[LDA] KSnAs [P63mc, No. 186], biaxially strained by -1% in the (10-10) plane: hole effective mass m_h* harmonically averaged over directions = 0.260 m_0, energy difference ΔE with respect to the unstrained lattice = 1.159 meV per atom, average in-plane stress (tensile positive) = -0.641 GPa
[WC] AgScTe2 [I-42d, No. 122]: calculated min. direct gap = 1.613 eV
[rigid-ion Morse (force field)] Li2BaSnO4 [I-42m]: single-crystal elastic constant C44 = 10.19 GPa, Poisson's ratio ν_H in the Hill approximation = 0.362, polycrystalline longitudinal sound velocity = 4.424 km s⁻¹, polycrystalline transverse sound velocity = 2.059 km s⁻¹, Debye temperature from elastic constants = 287.1 K
[WC] ZnAlSbSe [R3m, No. 160]: K_0 = 54 GPa
[PBEsol] Ag2Ta2Se5S [Cm], +1% uniaxial strain along [010]: V/N = 20.3 Å³/atom
[r2SCAN] MnCo5Sb [P4/mmm] (remark: doubtful: it relaxed to a cell whose proportions differ from the given one's by over 8%): magnetic moment per atom = 1.70 μB/atom
[PBEsol] TiVCr2N4 [Pmm2, No. 25], at 1.5 GPa (remark: doubtful): V/N = 8.6 Å³/atom
[PBE0-1/3] La7YO12 [Pm, No. 6], at 6 GPa: calculated band-gap energy = 5.11 eV
[HSE06] rock-salt GaTe [Fm-3m, No. 225], uniaxial [110] strain of +1%: N(E) within ~0.2 eV of E_F = 0.390 states/eV per atom, average v_F = 11.54 10⁵ m/s
[r2SCAN] La4Ni4Ge2AsP [Imm2]: V/N = 20.5 Å³/atom
[SevenNet-0 (machine-learned potential)] Au4Ag5 [I4/mmm, No. 139] (remark: without LO-TO splitting): ω_max(Γ) = 120 cm^-1
[PBEsol+SOC] UAuSb2 [P4/nmm, No. 129] (remark: not the ground state; doubtful): magnetic moment per atom = 0.42 μB/atom; vs expt.: saturation moment per atom = 0.2 μB (1.9 K, spontaneous magnetization)